Computed values

compound  space group  case  theory  result  expt.
InN  F-43m  -1.2% biaxial strain in the (001) plane  r²SCAN  lowest Γ-point phonon frequency excluding acoustic modes (imaginary reported as negative) 459.0 cm^-1; direction-averaged lattice contribution to the thermal conductivity at 300 K 121.2 W/(m·K); κL perpendicular to c at 300 K 117.9 W/(m·K); lattice thermal conductivity κL along c at 300 K 127.7 W/(m·K); isotopically pure lattice thermal conductivity κ_pure at 300 K, averaged over x, y and z 122.7 W/(m·K)  unstrained InN (P63mc): thermal conductivity = 1.2 W/(cm K), thermal conductivity = 120 W/(m K) (295 K); unstrained InN (wurtzite, P63mc): thermal conductivity = 1 W/(cm K), or 100 W/(m K) (300 K)
rhombohedral Co₂Ag₃  R-3m, rhombohedral  -  PET-OMat-S (machine-learned potential)  lowest Γ-point phonon frequency excluding acoustic modes (imaginary reported as negative) 44.15 cm^-1  -